At the GGA-PBEsol level, TiHfMg2N4 (space group P2/m, No. 10) shows a directionally averaged hole effective mass (harmonic mean) of 0.421 m₀, a VRH shear modulus G of 150.6 GPa, a modulus of elasticity (Hill average) of 361.5 GPa, a VRH Poisson's ratio of 0.200, an aggregate compressional wave velocity VP of 7.804 km s⁻¹ and a speed of sound (shear waves, polycrystal) of 4.777 km s⁻¹. According to HSE06 hybrid DFT, Ag10InSn (space group C2/m) (+3% biaxial strain in the (001) plane) has an average DOS within approximately ±0.4 eV of the Fermi level of 0.236 states/eV per atom and an avg. in-plane stress (+ = tension) of 0.880 GPa. At the GGA-PBEsol level, Sr2SnO2Se2 (space group C2/m) shows an incompressibility of 56 GPa. According to GGA-PBEsol, GaCuNi2 (space group P4/mmm, No. 123) (+4.5% [110]/[001] shear strain) (remark: without LO-TO splitting) has a highest optical phonon frequency at Γ of 291 cm⁻¹. At the N12-SX level, TiSiC2 (space group P-4m2, No. 115) (uniaxial [100] strain of +2.4%, laterally clamped) shows a calculated bandgap of 1.79 eV. At the Stillinger-Weber (force field) level, Cd2Zn2SSe2Te (space group P1, No. 1) shows a volume of 25.8 Å³ per atom. According to PET-MAD-S 1.6 (machine-learned potential), Cu3Ag2Mo3 (space group Amm2, No. 38) has a min. optical phonon freq. at Γ (imag. as negative) of 64.78 cm⁻¹. At the MACE-MPA-0 (machine-learned potential) level, Ga2Zn2O5 (space group R3m, No. 160) ((10-10) biaxial strain, ε = -1.5%) (remark: without LO-TO splitting) shows a highest optical phonon frequency at Γ of 628 cm⁻¹. According to GGA-PBEsol, Ca3SiO (space group Imma, No. 74) ((001) biaxial strain, ε = -2%) has a volume of 19.6 Å³ per atom. Experimentally, unstrained Ca3SiO (Pnma) has a volume of 20.98 Å³/atom (diffraction). At the SG4 level, ordered In0.8Ga0.2As (space group Imm2, No. 44) shows a volume of 26.9 Å³ per atom. At the optB86b-vdW level, Sn2SrN2 (space group R-3m, No. 166) shows a directionally averaged hole effective mass (harmonic mean) of 0.243 m₀. According to GGA-PBEsol, CuNiCa (space group Imma, No. 74) (remark: without LO-TO splitting) has a highest optical phonon frequency at Γ of 235 cm⁻¹.